Computed values

formula  space group  experimental value  method  theoretical band gap [eV]
rhombohedral LaAlO3  R-3c  band gap = 5.6 eV (single crystal, optical measurement)  B3LYP  5.8